compound, symmetry, system, method, remark, result, experiment
FePd2Al3, P-3m1, -, DFT-r2SCAN, -, net magnetic moment μ 0.00 μB/atom, -
MoMn₃AlAs₄, P2₁/m, -, r²SCAN+rVV10, the magnetic order is undecided, net magnetic moment μ 0.42 μB/atom, -
Ni₃AlSn, P2₁/c, -, DFT-r2SCAN, -, ρ 8.13 g cm⁻³; ΔE vs. competing phases 44 meV atom⁻¹; atomization energy per atom 4.52 eV per atom; DOS at EF 0.51 per eV per atom, -
AgHf₂BO₆, P-1, -, DFT-r2SCAN, -, V/N 11.6 Å3/atom, -
NiPdCu₂, P4/mmm, -, DFT-PBEsol, -, enthalpy of formation -0.01 eV per atom, -
diiron triselenide (Fe₂Se₃), Pmmn, -, r²SCAN+rVV10, -, net magnetic moment μ 0.00 μB/atom, -
digallium pentatelluride (Ga₂Te₅), I4/m, -, DFT-HSE06, -, calculated bandgap energy 1.51 eV, "Ga2Te5 (I4/m): smallest direct gap = 1.36 eV (film, optical absorption corrected for scattering)"
Rb₃K₁₁(Se₃)(PO₄)₄, P1, -, DFT-r2SCAN, -, enthalpy of formation -2.18 eV per atom, -
Co₃Ag₃Sb₄, P1, -, r²SCAN+rVV10, -, highest magnetic moment on any atom 0.86 Bohr magnetons; saturation magnetic polarisation Js 0.00 T; abs((N_↑ − N_↓)/(N_↑ + N_↓)) at EF 0.00 %, -
Fe₆CoIrPt, P-3m1, (01-12) slab, DFT-r2SCAN, -, γ_surf 2.46 J m⁻², -
ZnNbF6, P-1, -, DFT-r2SCAN, -, ρ 4.51 g cm⁻³; ΔE vs. competing phases 34 meV atom⁻¹; atomization energy per atom 4.63 eV per atom, -
CoPt₂Te₄, Fd-3m, -, r²SCAN+rVV10, -, enthalpy of formation -0.25 eV per atom, -
Sc₃ZrN, P3m1, -, DFT-r2SCAN, -, calculated bandgap energy 0.00 eV, -
CsSrFe3O6, P21, -, DFT-HSE06, -, calculated min. direct gap 4.23 eV; ρ 3.97 g cm⁻³, -
CsSr4YAs4, P21/c, -, DFT-r2SCAN, -, ρ 4.35 g cm⁻³; ΔE vs. competing phases 111 meV atom⁻¹; atomization energy per atom 3.57 eV per atom, -
MnCo2CuInSi, P4mm, -, DFT-r2SCAN, the magnetic order is undecided, highest magnetic moment on any atom 3.43 Bohr magnetons; saturation magnetic polarisation Js 0.72 T; abs((N_↑ − N_↓)/(N_↑ + N_↓)) at EF 51 %; energetic preference for ferromagnetism over the lowest-lying alternative ordering 0.0 meV per magnetic atom, -
Co₆PtCu, Fm-3m, -, DFT-r2SCAN, -, highest magnetic moment on any atom 2.03 Bohr magnetons; saturation magnetic polarisation Js 1.47 T; abs((N_↑ − N_↓)/(N_↑ + N_↓)) at EF 58 %; energetic preference for ferromagnetism over the lowest-lying alternative ordering 158.8 meV per magnetic atom, -
NaCaSb, F-43m, -, r²SCANh, -, calculated bandgap energy 2.37 eV, -
Rb₅ZnGeBr₃, Pmma, -, DFT-r2SCAN, -, calculated bandgap energy 0.20 eV, -
Zr(HPO₄)F₂, C2/m, -, r²SCAN+rVV10, -, modulus of elasticity in shear 19 GPa; Young's modulus 51 GPa, -
NiRh₂Pd₂CdZn₄, P4/mmm, -, DFT-r2SCAN, -, ρ 10.25 g cm⁻³; ΔE vs. competing phases 13 meV atom⁻¹; atomization energy per atom 3.52 eV per atom; DOS at EF 0.28 per eV per atom, -
LiHgPb₂, P4mm, -, DFT-r2SCAN, -, V/N 24.8 Å3/atom, -
Ti3V2N5, P63/mmc, -, DFT-r2SCAN, -, highest magnetic moment on any atom 1.14 Bohr magnetons; saturation magnetic polarisation Js 0.00 T; abs((N_↑ − N_↓)/(N_↑ + N_↓)) at EF 0.00 %; energetic preference for ferromagnetism over the lowest-lying alternative ordering -120 meV per magnetic atom, -
SrSc₃As₃, C2/m, -, DFT-r2SCAN, -, ρ 4.47 g cm⁻³; ΔE vs. competing phases 32 meV atom⁻¹; atomization energy per atom 4.60 eV per atom; DOS at EF 0.51 per eV per atom, -